Computed values

KNaPH (space group P3m1), +1.5% uniaxial strain along [11-20] by r²SCAN => me* 0.31 m0
CoIr3Ge2 (space group P3m1) by OFR2 (remark: doubtful: it includes the strain energy of another functional's geometry) => E_form -0.1 eV atom⁻¹
SrCoCuZn (space group R3m), constrained to the SrPdCuZn lattice by GGA-PBEsol => bulk modulus B 42 GPa
Mg3TiRh4 (space group P4/mmm), +3.6% [001] uniaxial strain by N12-SX => density of states within about 0.2 eV of the Fermi energy 0.265 states/eV per atom
CsCl-type SnTe, under 8 GPa pressure by HSE => V/N 25 Å³/atom [experimental value: SnTe (Fm-3m) at ambient pressure: volume 31.55 Å³/atom (diffraction)]
SnPbSeTe (space group P4/nmm) by TASK => absorption edge at α = 10 μm⁻¹ 1.165 eV, spectral reflectance at 589 nm 52.98 %, 589 nm refractive index 4.173, imaginary refractive index (589 nm) 2.956, 193 nm refractive index 0.790, imaginary refractive index (193 nm) 1.508
ordered Sc2Ni3Si0.5Ge0.5 (space group P-3m1), +1.6% [11-20] uniaxial strain by r²SCAN => mean ε_trans -0.347 %
wurtzite-stannite Cu2ZnSiSe4, under 2 GPa pressure by MACE-MPA-0 (machine-learned potential) => V/N 21 Å³/atom
TlVF8 (space group Amm2), +2% uniaxial strain along [001] by GGA-PBEsol => V/N 14 Å³/atom
ordered In0.875Al0.125As (space group Amm2), constrained to the In7AlSb8 lattice by vdW-DF3-opt1 => calculated energy gap 0.0 eV
Sc2NiAg (space group P4/mmm) by TM (remark: doubtful: it includes the strain energy of another functional's geometry) => E_form -0.3 eV atom⁻¹
CdAl4SbAs3Se (space group Pm), biaxial ε∥ = +0.75%, (100) plane by mBEEF => reciprocal of the direction-averaged inverse hole effective mass 0.325 m0
TaTe2 (space group P63/mmc) by rev-vdW-DF2 => V/N 27 Å³/atom [experimental value: TaTe2 (C2/m): volume 26.32 Å³/atom (diffraction)]
NaInO2 (space group R-3m), -0.8% [1-100] uniaxial strain by MS-B86bl => calculated energy gap 2.3 eV [experimental value: unstrained NaInO2 (R-3m): band gap 3.85 eV (powder, diffuse reflectance)]
ordered SrMgSi0.5Ge0.5 (space group Pmc21), constrained to the Ba2Mg2SiGe lattice by r²SCAN => optical transition energy (median) 2.281 eV
Ge6Si5C3 (space group Cm), at 6 GPa by GGA-PBEsol => V/N 16 Å³/atom
double perovskite Sr2CuWO6 by r²SCAN+rVV10 => density of states within about 0.2 eV of the Fermi energy 0.288 states/eV per atom
Nb2SiC (space group P63/mmc), +2% biaxial strain in (0001), no Poisson relaxation by WC => density of states within about 0.2 eV of the Fermi energy 0.361 states/eV per atom
IrAl2 (space group Fm-3m) by DFT-LDA => bulk modulus B 152 GPa
MgMn2Hg2Te5 (space group Cm), collinear AFM, moments changing sign from one (010) plane to the next by r²SCAN => net magnetization 0.0 μB/atom
TiVNbN3 (space group P3m1) by MACE-MPA-0 (machine-learned potential) (remark: without LO-TO splitting) => highest-frequency Γ mode without LO–TO splitting 549 cm-1
Mg7ZnO8 (space group R-3m) by GGA-PBEsol => calculated minimum direct band gap 3.491 eV
Mg6SeS2Te3 (space group P31m) by HSE => me* 0.24 m0
Cu2ZnSiS4 (space group Pmn21) by GGA-PBEsol => absorption edge at α = 10 μm⁻¹ 2.830 eV, spectral reflectance at 589 nm 27.37 %, 589 nm refractive index 3.190, imaginary refractive index (589 nm) 0.109, 193 nm refractive index 2.467, imaginary refractive index (193 nm) 1.853
MgPb3TeS2Se (space group P1) by HSE => calculated minimum direct band gap 1.703 eV, reciprocal of the direction-averaged inverse hole effective mass 0.291 m0
C4H5BrN2O (space group P-1), biaxial ε∥ = -2%, (001) plane by DFT-LDA => calculated energy gap 3.7 eV
V3NbFe2 (space group P4/mmm) by SevenNet-0 (machine-learned potential) (remark: doubtful: it relaxed to a cell whose proportions differ from the given one's by over 8%) => frequency of the lowest Γ-point optical mode (negative values denote imaginary frequencies) 70.27 cm-1
AuGaGeSe4 (space group I-4) by HSE => calculated minimum direct band gap 1.645 eV, reciprocal of the direction-averaged inverse hole effective mass 0.301 m0
ordered PbS0.25Se0.5Te0.25 (space group Cccm) by mBJ => absorption edge at α = 10 μm⁻¹ 1.865 eV, spectral reflectance at 589 nm 49.85 %, 589 nm refractive index 5.536, 193 nm refractive index 0.886, imaginary refractive index (193 nm) 1.354
Cu3In2Sb (space group P4/mmm) by PET-OMAD-S (machine-learned potential) (remark: doubtful: it relaxed to a cell whose proportions differ from the given one's by over 8%) => frequency of the lowest Γ-point optical mode (negative values denote imaginary frequencies) -49.13 cm-1
Y5S6 (space group C2/m), +1.12% [010]/[001] shear strain by r²SCAN => density of states within about 0.4 eV of the Fermi energy 0.352 states/eV per atom, energy difference ΔE with respect to the unstrained lattice 0.433 meV/atom, shear stress 0.546 GPa
C10H16N4O4 (space group P21/c), under 2 GPa pressure by HSE06+D3(BJ) => V/N 8 Å³/atom [experimental value: C10H16N4O4 (P21/c) at ambient pressure: volume 8.65 Å³/atom (100 K, diffraction)]